Calculated properties

Zr$_3$N$_2$ in Immm / TM (remark: doubtful: it includes the strain energy of another functional's geometry) / formation energy: -1.57 eV per atom
V$_3$P in Pm$\bar{3}$n, neutral O interstitial ($\mathrm{O_{i}}$), cell size N$_{atoms}$ = 32 / PBEsol (remark: doubtful: the average over energy may be far from the value at the Fermi level itself, and can even change the other way) / DOS within ~0.4 eV of E$_F$: 0.621 states/eV per atom
TiVO$_4$ in Pmma, (100) surface plane, 7.6-Å-thick slab / HSE06 (remark: doubtful: it includes the strain energy of another functional's geometry) / surface energy per unit area: 0.70 J/m²
ZrNi$_5$Al$_4$ in P4/mmm, neutral Ni vacancy defect ($\mathrm{Vac_{Ni}}$) (site 3 of 3), relative to the pure elements, supercell of 40 atoms / r2SCAN / E$_{form}$: 1.31 eV
Sn$_3$Si$_2$ in Imm2 / GFN1-xTB (tight binding) / cell volume per atom: 28.5 Å^3/atom
Hf$_2$Ti$_2$SSe$_7$ in P3m1, substitutional Sc impurity at the Ti site ($\mathrm{Sc_{Ti}}$) (site 2 of 2), x_Sc = 12.5% / LDA (remark: doubtful: the average over energy may be far from the value at the Fermi level itself, and can even change the other way) / DOS within ~0.4 eV of E$_F$: 0.231 states/eV per atom
brannerite (UTi$_2$O$_6$) / r2SCAN / cell volume per atom: 12.5 Å^3/atom; vs measured: volume 12.45 Å³/atom (diffraction)
Zn$_2$SiO$_4$-V in Imma, substitutional Mn impurity at the Si site ($\mathrm{Mn_{Si}}$), site fraction 1/4 / GW (G₀W₀@r2SCAN) / calculated E$_{LUMO}$ − E$_{HOMO}$: 2.059 eV
HfNiGe in P6$_3$mc, (10$\bar{1}$0) surface plane, 14.0-Å-thick slab / PBEsol / WF: 4.93 eV
Ba4CaZn in P4/mmm, (110) surface, 8.7 Å film / vdW-DF2 / DOS within ~0.2 eV of E$_F$: 1.596 states/eV per atom
SnSi$_7$ in P2/m, substitutional As impurity at the Si site ($\mathrm{As_{Si}}$) (site 5 of 7), site fraction 1/28 / HSE06 / calculated E$_{LUMO}$ − E$_{HOMO}$: 0.000 eV
SrAgCu$_2$ in R3m / r2SCAN / cell volume per atom: 21.6 Å^3/atom
BaMoO$_3$ in R$\bar{3}$m, neutral Mo vacancy defect ($\mathrm{Vac_{Mo}}$) (site 1 of 2), cell size N$_{atoms}$ = 30 / PBEsol / DOS within ~0.4 eV of E$_F$: 0.371 states/eV per atom / spin polarization ratio near the Fermi energy: 24.15 % / maximum atom-resolved spin moment: 0.529 μB
Y3RuO7 in C2221, Ir substituting for Ru, 1 in 4 / PBEsol (remark: not the ground state; doubtful: the cells may be in different spin or electronic states, so their differences needn't come from the stated change) / ΔE$_{sub}$: 0.73 eV
Ti$_4$Cr$_2$C$_3$N$_3$ in P3m1, neutral Ti-on-Cr antisite ($\mathrm{Ti_{Cr}}$) (next to 3 C and 3 N), cell size N$_{atoms}$ = 48 / HSE06 / DOS within ~0.4 eV of E$_F$: 0.140 states/eV per atom / spin polarization ratio near the Fermi energy: -43.29 % / net μ$_{spin}$ per cell: 16.72 μB / maximum atom-resolved spin moment: 2.532 μB
Cd$_2$Zn$_4$S$_2$TeSe$_3$ in C2 / Stillinger-Weber (force field) / cell volume per atom: 23.0 Å^3/atom
Ti$_4$Fe in I4/m, (110) surface plane, 15.0-Å-thick slab / HSE06 / DOS within ~0.2 eV of E$_F$: 0.685 states/eV per atom
CuMoO4-III in P-1, H substituting for O (next to 1 Mo), 1 in 16 / r2SCAN (remark: not the ground state; doubtful: two programs disagree under PBEsol) / net μ$_{spin}$ per cell: 3 μB / maximum atom-resolved spin moment: 0.612 μB
SrLa2InN in P4/mmm, neutral N vacancy, 30-atom cell, from the pure elements / optB88-vdW (remark: doubtful: it includes the strain energy of another functional's geometry) / E$_{form}$: 4.08 eV
Zr$_2$TaS$_6$, neutral S vacancy defect ($\mathrm{Vac_{S}}$) (next to 2 Ta and 1 Zr) in a sheet, relative to the pure elements, supercell of 27 atoms / HSE06 (remark: doubtful: it includes the strain energy of another functional's geometry) / E$_{form}$: 2.36 eV
Nb$_2$CrMn in P4/mmm, neutral Mn vacancy defect ($\mathrm{Vac_{Mn}}$), relative to the pure elements, supercell of 32 atoms / vdW-DF-cx (remark: doubtful: it includes the strain energy of another functional's geometry) / E$_{form}$: 2.45 eV
InP in P4$_2$/mnm, (001) surface plane, 14.6-Å-thick slab / PBEsol / surface energy per unit area: 0.66 J/m²; vs measured: InP (F-43m): surface energy 0.86 J/m² (single crystal, (110) face, indentation bend fracture)
ZrRhAg2 in I4/mmm, (100) surface, 7.6 Å film / PBEsol / surface energy per unit area: 1.89 J/m²
A15 Nb$_3$Pt, substitutional Si impurity at the Pt site ($\mathrm{Si_{Pt}}$), site fraction 1/8 / PBEsol / ΔE$_{sub}$: -0.42 eV
Na$_2$AgCl$_3$ in Immm, (010) surface plane, 11.1-Å-thick slab / HSEsol / calculated bandgap energy: 4.19 eV
211 MAX phase Ta$_2$AlC, substitutional Hg impurity at the Al site ($\mathrm{Hg_{Al}}$), site fraction 1/8 / optPBE-vdW / DOS within ~0.4 eV of E$_F$: 0.339 states/eV per atom
LaGaOSe$_2$ in Pca2$_1$, neutral O vacancy defect ($\mathrm{Vac_{O}}$), cell size N$_{atoms}$ = 40 / GW (G₀W₀@r2SCAN) (remark: doubtful) / calculated maximum gap around the Fermi energy: 1.048 eV
MgLa$_2$ZrO$_6$ in P2$_1$/c / WC (remark: doubtful: it includes the strain energy of another functional's geometry) / formation energy: -3.49 eV per atom
IrAl$_6$Si$_2$ in P31m, substitutional Ag impurity at the Ir site ($\mathrm{Ag_{Ir}}$), site fraction 1/6 / WC (remark: doubtful) / DOS within ~0.4 eV of E$_F$: 0.280 states/eV per atom
Co$_2$Al$_3$ in I4/mmm / PBEsol+DMFT / largest persistent d-electron local moment in the paramagnet: 0.310 μB / highest instantaneous on-site magnetic moment of the d electrons: 1.337 μB
YCu$_4$Zn$_2$ in I4/mmm, neutral Cu vacancy defect ($\mathrm{Vac_{Cu}}$), cell size N$_{atoms}$ = 28 / r2SCAN+rVV10 / DOS within ~0.4 eV of E$_F$: 0.410 states/eV per atom
ZrO$_2$ in C2/m, (110) surface plane, 9.0-Å-thick slab / PBEsol / E$_{vac}$ − E$_{VBM}$: 7.09 eV